HfTaCo4Al2 (space group R-3m, No. 166) by r2SCAN → cell volume per atom 13 Å3/atom
Na2BeCoO4 (space group Pc) by r2SCAN → cell volume per atom 12 Å3/atom
Cs2ScCrF6 (space group Fm-3m, No. 225) by r2SCAN+U → cell volume per atom 18 Å3/atom
KRu2Ge2 (space group Fddd) by r2SCAN → cell volume per atom 21 Å3/atom
NiMnS4 (space group P21/c) by r2SCAN → cell volume per atom 17 Å3/atom
MgZr2In7 (space group P4/mmm, No. 123) by r2SCAN → cell volume per atom 22 Å3/atom
YSF (space group P63mc, No. 186) by r2SCAN → cell volume per atom 20 Å3/atom [experiment: YSF (P63/mmc): volume = 19.75 Å³/atom (diffraction)]
Tl3BiI6 (space group C2/m, No. 12) by r2SCAN+rVV10 → cell volume per atom 42 Å3/atom